compound & space group & case & functional & remark & result & experiment \\
\hline
AuBiCo$_{6}$In$_{4}$ & P3m1, trigonal & - & DFT-r2SCAN & - & density ρ 9.876 g/cc; average distance from each atom to its closest neighbor 2.577 Å; unit-cell parameter a 4.302 Å; cell parameter along the c axis 12.79 Å; average Bi-site bond length (14 nearest neighbors) 3.436 Å & - \\
LaTaN2O & Fmmm & -0.75% biaxial strain in the (001) plane & DFT-PBEsol & - & mean atomic volume 12.8 Å³ per atom & - \\
C$_{8}$H$_{12}$P$_{4}$ & P$\bar{1}$, triclinic & - & HSE06+D3(BJ) & - & calculated VBM–CBM gap 2.98 eV & - \\
Ti5WNi4 & P4/mmm & - & DFT-r2SCAN & - & electronic DOS in a window of about ±0.2 eV centered on the Fermi energy 1.153 states/eV per atom & - \\
LaPtGe$_{2}$Si & I4mm, tetragonal & - & AM05 & - & calculated VBM–CBM gap 0.00 eV & - \\
MgTiCdGa & Pmmm, orthorhombic & under biaxial strain of -1% in the (010) plane & vdW-DF2 & - & calculated VBM–CBM gap 0.00 eV & - \\
Pb$_{2}$CoTeO$_{6}$ & R$\bar{3}$, rhombohedral & ε_[0001] = +2.4%, uniaxial & DFT-HSE06 & - & mean atomic volume 13.0 Å³ per atom & unstrained Pb2CoTeO6 (Fm-3m): volume = 12.82 Å³/atom (diffraction) \\
TaWMo$_{4}$CuIr & Pmm2, orthorhombic & under biaxial strain of +2% in the (010) plane & DFT-PBEsol & doubtful: the average over energy may be far from the value at the Fermi level itself, and can even change the other way & electronic DOS in a window of about ±0.2 eV centered on the Fermi energy 1.154 states/eV per atom & - \\
HfS$_{2}$ & P$\bar{6}$m2, hexagonal & - & B3PW91 & - & strong-absorption onset (α = 10 μm⁻¹) 2.375 eV; reflectance (589 nm) 25.91 %; optical constant n at 193 nm 2.899; extinction coefficient at 193 nm 1.197 & HfS2 (P-3m1): refractive index = 2.49 \\
MgBeZn$_{4}$S$_{6}$ & Cm, monoclinic & ε_[100] = -1%, uniaxial & DFT-HSE06 & - & maximum first-shell S–neighbour separation r$_{max}$ 2.441 Å; mean transverse normal strain 0.294 % & - \\
C2H3N & P21/c & at 6 GPa & DFT (LDA) & without LO-TO splitting & maximum zone-center phonon frequency (no LO-TO splitting) 3029 cm⁻¹ & C2H3N (P21/c) at ambient pressure: highest zone-centre phonon = 3000 cm⁻¹ (81 K, infrared transmission) \\
defect chalcopyrite HgGa$_{2}$Se$_{4}$ & I$\bar{4}$, tetragonal & +3% strain along the [001] axis, no transverse cell relaxation & AM05 & - & directionally averaged hole effective mass (harmonic mean) 0.254 m_0 & - \\
Mn2Pd3Ag4Au2 & C2/m & spins ferromagnetic & DFT-r2SCAN & - & electronic DOS in a window of about ±0.4 eV centered on the Fermi energy 0.334 states/eV per atom; electron spin polarization in an energy window around E$_{F}$ -17.73 %; maximum local spin moment 4.379 μB & - \\
Fe$_{3}$CuPtNi$_{7}$ & Pmmm, orthorhombic & - & DFT-r2SCAN & - & mean atomic volume 11.4 Å³ per atom & - \\
MgSn$_{5}$O$_{6}$ & P4mm, tetragonal & under biaxial strain of -1% in the (001) plane & DFT-r2SCAN & - & directionally averaged hole effective mass (harmonic mean) 1.210 m_0 & - \\
In$_{3}$AuAl$_{3}$Ge$_{2}$ & P$\bar{6}$2m, hexagonal & under biaxial strain of +1.2% in the (10$\bar{1}$0) plane & DFT-r2SCAN & - & mean atomic volume 20.3 Å³ per atom & - \\